| Crystal | Space group | Case | Method | Remark | Result | measured |
|---|---|---|---|---|---|---|
| SrAg4Zn | P-6m2 | - | SevenNet-0 (machine-learned potential) | - | elastic tensor component C44 13.57 GPa; Poisson's ratio ν_H in the Hill approximation 0.373; longitudinal acoustic velocity (polycrystalline average) 3.314 km s⁻¹; polycrystalline transverse sound velocity 1.490 km s⁻¹; θ_D from the mean sound velocity 178.6 K | - |
| Ca2PtO4 | Cmmm | - | GGA-PBEsol | - | cell length a 6.754 Å; unit cell dimension b 9.183 Å; lattice parameter c 3.226 Å; volumetric mass density 5.631 g/cm^3; average distance from each atom to its closest neighbor 2.137 Å | - |
| CrCo2Ge | Fm-3m | -4.5% biaxial strain parallel to (110) | PET-OMat-S (machine-learned potential) | - | elastic strain energy 62.84 meV atom⁻¹; average in-plane stress (tensile positive) -20.66 GPa | - |
| monoclinic Nb12WO33 | - | +1% biaxial strain parallel to (100) | RS-DDH | - | calculated E_g 3.69 eV | - |
| Pb3MoO6 | C2/m | -3% biaxial strain in the (001) plane | HSE06 | - | mean atomic volume 15.1 Å^3/atom | - |
| CoCu | R-3m | - | MEAM (force field) | without LO-TO splitting | ω_max(Γ) 231 cm⁻¹ | - |
| Pb2SnTiO6 | R3m | - | GGA-PBEsol | - | directionally averaged hole effective mass (harmonic mean) 0.737 m_0; total-energy difference E − E_Fm-3m -9.93 meV atom⁻¹ | - |
| Ga2AlP3 | Cm | +1% biaxial strain parallel to (010) | PBE0@PBE | - | calculated lowest direct bandgap 2.940 eV | - |
| Y2Cr2C3 | C2/m | -1% biaxial strain parallel to (001) | LDA | - | calculated E_g 0.00 eV | - |
| ScSbS | P4/nmm | uniaxially strained by +4.5% along [001] | r²SCAN | - | mean density of states in a window of roughly ±0.2 eV centred on E_F 0.132 states/eV per atom; elastic strain energy 16.94 meV atom⁻¹; σ (uniaxial, tension positive) 5.109 GPa | - |
| ZrIn6 | Fm-3m | - | LDA | - | formation enthalpy -0.15 eV/atom | - |
| MgCdHg2S4 | R3m | - | PET-MAD-S 1.6+D3(BJ) (machine-learned potential) | - | formation enthalpy -0.77 eV/atom | - |
| BaAl4 | I4/mmm | +1.5% biaxial strain parallel to (001) | r²SCAN | - | cell length a 4.628 Å; lattice parameter c 11.23 Å; volumetric mass density 3.386 g/cm^3; average distance from each atom to its closest neighbor 2.881 Å; shortest bond length from Ba to its first coordination sphere 3.539 Å; longest center-to-vertex distance in the Ba coordination polyhedron 3.639 Å | unstrained BaAl4 (I4/mmm): density = 3.54 g/cm³ (X-ray density); unstrained BaAl4 (body-centred tetragonal BaAl4 type, I4/mmm): a = 4.566, c = 11.278 Å |
| Ti2InC | R3m | - | r²SCAN | - | mean density of states in a window of roughly ±0.2 eV centred on E_F 0.304 states/eV per atom; Fermi velocity averaged over the Fermi surface 4.529 10⁵ m/s | - |
| K2LiScBr6 | P4/mbm | - | GGA-PBEsol | - | directionally averaged hole effective mass (harmonic mean) 1.016 m_0; median energy of optical transitions 7.272 eV; ΔE vs. I4/m order 46.11 meV atom⁻¹ | - |
| NaMn3O6 | C2/m | - | GGA-PBEsol | - | net spin moment 0.80 μ_B/atom | - |
| CeCu2Al3 | P6/mmm | - | HSE06 | - | mean density of states in a window of roughly ±0.2 eV centred on E_F 0.233 states/eV per atom; degree of spin polarisation around E_F 3.41 %; largest local spin magnetic moment μ_spin 0.985 Bohr magnetons | - |
| Sc4CoCu3 | P4/mmm | -2.4% biaxial strain parallel to (001) | GGA-PBEsol | - | strain along the (001) plane normal 3.003 % | - |
| NbRh8 | I4/mmm | - | r²SCAN | - | cell length a 8.149 Å; lattice parameter c 3.835 Å; volumetric mass density 11.95 g/cm^3; average distance from each atom to its closest neighbor 2.699 Å | - |
| Mn3CrCoGe3 | P6_322 | - | MACE-MPA-0 (machine-learned potential) | - | elastic tensor component C44 46.51 GPa; Poisson's ratio ν_H in the Hill approximation 0.289; longitudinal acoustic velocity (polycrystalline average) 4.970 km s⁻¹; polycrystalline transverse sound velocity 2.706 km s⁻¹; θ_D from the mean sound velocity 377.0 K | - |
| Ba3Sr3SnPb2Ge3 | C2 | - | HSE12s+SOC | - | mean atomic volume 34.9 Å^3/atom | - |
| MgHgZnTe3 | Imm2 | strained +3.6% in shear between [010] and [001] | HSE06 | - | effective mass of electrons 0.11 m_0 | - |
| V2CSn | Ama2 | - | WC | - | mean density of states in a window of roughly ±0.2 eV centred on E_F 0.903 states/eV per atom | - |
| Y2Sn | P4/nmm | - | HSE06 | - | bulk modulus B 61 GPa | - |
| Cd3GeS3Te | Amm2 | -1.5% biaxial strain in the (001) plane | r²SCAN | - | mean atomic volume 26.3 Å^3/atom | - |
| Mn4N | Pm-3m | - | r²SCAN | - | mean density of states in a window of roughly ±0.2 eV centred on E_F 0.853 states/eV per atom; degree of spin polarisation around E_F -64.04 %; largest local spin magnetic moment μ_spin 3.968 Bohr magnetons | ordered moment = 0.9 μB (perovskite type, for Mn, Mn(f) site, antiparallel to Mn(e)) |
| Li3VO4 | P2/c | using the Li3NbO4 cell parameters | HSE06 | - | calculated lowest direct bandgap 3.975 eV; directionally averaged hole effective mass (harmonic mean) 1.662 m_0 | unstrained Li3VO4 (Pmn21): optical gap = 3.87 eV (single crystal, UV-visible transmission edge) |
| tetragonal BaTiO3 | P4mm | uniaxially strained by -1.2% along [110] | GW (G0W0 from PBE) | - | calculated E_g 3.37 eV | unstrained BaTiO3 (tetragonal, P4mm): band gap = 3.2 eV (approximate) |
| Cs2AuH5 | I4mm | -3% biaxial strain parallel to (001), zero out-of-plane strain | TASK | - | effective mass of electrons 0.89 m_0 | - |
| VZnCd2Ga3 | C2/m | - | HSE06 | doubtful: it includes the strain energy of another functional's geometry | formation enthalpy 0.00 eV/atom | - |
| Sr3RuFe2O9 | P4/mmm | - | PBEsol+SOC | - | mean density of states in a window of roughly ±0.4 eV centred on E_F 0.409 states/eV per atom; largest local spin magnetic moment μ_spin 2.857 Bohr magnetons; maximum absolute local orbital moment 0.025 Bohr magnetons | - |
| C7H8O2Te | P-1 | external pressure of 1 GPa | r2SCAN+D3(BJ) | - | mean atomic volume 9.8 Å^3/atom | - |